DFT results

According to HSEsol+SOC, MgCd2S3(100) [Cmc21, No. 36] (slab thickness = 18.4 Å) has a computed lowest direct bandgap of 2.973 eV. At the PBEsol level, Fr2HgF2Cl2(100) [I4/mmm, No. 139] (slab thickness = 12.4 Å) shows a computed lowest direct bandgap of 2.354 eV. At the HSE06 level, CdHgTe2 [Pnma, No. 62] shows a computed lowest direct bandgap of 1.009 eV. At the PBEsol+D3 level, MgCdHg3S5(11-20) [R3m, No. 160] (slab thickness = 6.2 Å) shows a computed lowest direct bandgap of 1.667 eV. Measurements on bulk AgInS2 (Pna21) find a band gap of 2.01 eV (10 K, photoluminescence). At the HSEsol level, orthorhombic AIS(100) (slab thickness = 10.5 Å) shows a computed lowest direct bandgap of 1.811 eV. At the r2SCAN level, actinium oxybromide(100) [P4/nmm, No. 129] (slab thickness = 10.7 Å) shows a computed lowest direct bandgap of 4.326 eV. According to LDA, a two-dimensional (2D) nanosheet of GaBNP [C2/m, No. 12] (3-layer) has a computed lowest direct bandgap of 2.002 eV. At the HSE06 level, the (100) surface of CaMgSi2P4 [I-4] (6.3 Å film) shows a computed lowest direct bandgap of 0.624 eV. According to GW (G0W0 from r2SCAN), the (100) surface of NaAlSe2 [I4/mcm] (7.5 Å film) has a computed lowest direct bandgap of 4.830 eV. According to sX-LDA, BaSbO2Cl(100) [Cmcm, No. 63] (slab thickness = 8.7 Å) has a computed lowest direct bandgap of 2.268 eV. According to r2SCAN+rVV10, LiZrRhSn [F-43m, No. 216] has a computed lowest direct bandgap of 2.059 eV. According to HISS, the (001) surface of LaSbO4 [C2/c] (6.1 Å film) has a computed lowest direct bandgap of 4.640 eV. At the HLE17 level, the (10-10) surface of Rb2NaIrBr6 [P-3m1] (6.4 Å film) shows a computed lowest direct bandgap of 2.239 eV. According to PBEsol, Rb2PdF3Br(110) [Amm2, No. 38] (slab thickness = 7.2 Å) (remark: doubtful: the cells may differ in a second way, such as a distortion that only some of them made, so their differences needn't come from the stated change) has a computed lowest direct bandgap of 1.680 eV. According to HISS, Ge3Se2Te(010) [P21/m, No. 11] (slab thickness = 8.1 Å) has a computed lowest direct bandgap of 1.347 eV. According to HSE06+D3, Y2CI2 [R-3m] has a computed lowest direct bandgap of 1.598 eV and a harmonic mean of the directional hole effective masses of 0.450 m₀.